Within GW (G₀W₀@PBEsol), wurtzite aluminum arsenide (P63mc) is found to have a calculated minimum vertical band gap of 2.524 eV. When AlAs (F-43m) is measured, the smallest direct gap is 3.02 eV.

Within LDA, orthorhombic Mg4Cd3O7 (Imm2) (+0.5% uniaxial strain along [010]) is found to have a calculated minimum vertical band gap of 1.102 eV.

Within mBJ, tetragonal PbGeSi14 (P-42m) is found to have a calculated minimum vertical band gap of 0.622 eV.

cubic lanthanum aluminum oxide (+1.5% biaxial strain in the (001) plane, other dimensions held) was studied in GW (G₀W₀@PBE), where its calculated minimum vertical band gap equals 4.807 eV. Measurements on unstrained LaAlO3 (R-3c) find a band gap of 5.6 eV (single crystal, optical measurement).

Within GW (G₀W₀@PBE), cubic PtZrGe (F-43m) is found to have a calculated minimum vertical band gap of 2.358 eV.

PbTi2SnO6 (Fm-3m) was studied in HSE06, where its calculated minimum vertical band gap equals 2.296 eV.

Within r²SCAN, orthorhombic TiHfZrSr3O9 (Amm2) is found to have a calculated minimum vertical band gap of 3.497 eV.

cubic Li2O (lithia) (Pn-3m) was studied in HSE06, where its calculated minimum vertical band gap equals 4.730 eV.

CdPbO2 (P4mm) (at 6 GPa) was studied in HSE06@PBE, where its calculated minimum vertical band gap equals 2.343 eV.

orthorhombic antimony(III) selenide (Pnma) was studied in HSE06@PBE, where its calculated minimum vertical band gap equals 1.416 eV. Measurements on it find a smallest direct gap of 1.22 eV.

monoclinic SnCO4 (P2) was studied in HSE06@PBE, where its calculated minimum vertical band gap equals 3.465 eV.

orthorhombic Zr3HfO8 (Immm) was studied in r²SCAN, where its calculated minimum vertical band gap equals 4.199 eV.